Task: estimate the PBEsol result for FePtNi2Si5 in #44.
Answer: density 7.068 g/cm³, mean distance to the nearest neighbour 2.304 Å, lattice constant a 3.792 Å, lattice constant b 3.807 Å, lattice constant c 16.56 Å and mean distance from the Fe site to its 8 nearest neighbours 2.354 Å

Task: estimate the HSE06 result for Cu3SbSe4 in #25 (remark: doubtful: it includes the strain energy of another functional's geometry).
Answer: energy relative to the I-42m order 116.8 meV/atom

Q: What does r2SCAN give for CuSi in #71?
A: The density of states within about 0.2 eV of the Fermi level is 0.242 states/eV per atom and the mean Fermi velocity is 8.616 10⁵ m/s.

Task: estimate the r2SCAN result for Pr2CoCrO6 in #148 (remark: doubtful: the cell isn't fully relaxed).
Answer: energy of formation -2.8 eV per atom

Q: What does PBEsol+DMFT give for ZrTiC2 in P-3m1?
A: The largest lasting moment of a d shell in the paramagnet is 0.062 μB, the largest instantaneous moment of a d shell is 1.479 μB and the mass enhancement of the quasiparticles is 1.023.

Q: What does r²SCAN+rVV10 give for C5H4F2OS2 in #15 ((100) plane strained biaxially by +1.5%) (remark: doubtful)?
A: The hole mass (harmonic mean over directions) is 3.469 m_e.

Task: estimate the r2SCAN result for CsMg2Cu2As3 in #47 (at 1.5 GPa).
Answer: calculated band gap 0.0 eV

Task: estimate the LDA result for C14 YOs2 in P63/mmc (+3.6% biaxial strain in the (0001) plane).
Answer: calculated band gap 0.0 eV
In the lab, unstrained YOs2 (P63/mmc) shows a band gap of 0 eV (a metal, no gap).

Q: What does LDA give for C32H30O8S2 in P-1 (at 1 GPa) (remark: doubtful: the k-points may have missed a band edge, or a crossing of bands)?
A: The mean electron mass is 3.99 electron masses.

Q: What does HSE06 give for FeRuN4 in #18?
A: The volume is 8 Å³ per atom.

Task: estimate the PET-OMat-S (machine-learned potential) result for Nb3Ti2Mo2 in #166.
Answer: lowest optical phonon at the zone centre (negative if imaginary) 118.7 cm⁻¹

Q: What does r2SCAN give for MoO3 in #191?
A: The density is 5.629 g/cm³, the mean distance to the nearest neighbour is 1.983 Å, the lattice constant a is 3.611 Å, the lattice constant c is 3.760 Å and the mean distance from the Mo site to its 8 nearest neighbours is 2.034 Å.
Experimentally, MoO3 (Pnma) has a density of 4.7 g/cm³ (298 K).